Simulation summary

WOsP4 (space group Cm) / GGA-PBE / V/N 14.8 Å³/atom
Ce2Zn17 (space group R-3m) / PET-OMat-S (machine-learned potential) / V/N 16.5 Å³/atom; vs observed: volume = 16.68 Å³/atom (diffraction)